Simulation summary

gallium monosulfide, nanosheet, +3% biaxial strain in its plane by PBE → energy relative to the unstrained cell 13.58 meV/atom, mean in-plane stress, positive in tension 2.529 N/m
rutile titanium(IV) oxide in P4<sub>2</sub>/mnm, +1.5% biaxial strain in the (001) plane by PBEsol (remark: without LO-TO splitting) → highest zone-center phonon 769 cm⁻¹; vs observed: unstrained TiO2 (rutile, P42/mnm): highest zone-centre phonon 826 cm⁻¹ (B2g, highest Raman-active mode)
Ga8N5P3 in P3m1 by PET-OMAD-S+D3(BJ) (machine-learned potential) → shear modulus (Hill average) 62.63 GPa, Young's modulus (Hill average) 161.8 GPa, elastic constant C11 209.1 GPa, elastic constant C12 83.76 GPa, elastic constant C13 79.02 GPa, elastic constant C33 271.8 GPa
elemental sulfur in P3<sub>1</sub>21 by PET-MAD-S 1.6 (machine-learned potential) → volume 27.6 Å³ per atom; vs observed: S (Fddd): volume 25.76 Å³/atom (298 K, diffraction)
PtSSe, nanosheet, +2% biaxial strain in its plane by PBEsol (remark: doubtful) → electron affinity 4.94 eV
InPS<sub>4</sub> in I-4 by PBEsol+D3(BJ) (remark: doubtful) → electron effective mass 0.43 electron masses
Ga2AlAs3 in P3m1 by PBE0@PBE → calculated smallest direct gap 2.170 eV
AlBN<sub>2</sub> in Pmma, at 3 GPa by rev-vdW-DF2 → electron effective mass 0.50 electron masses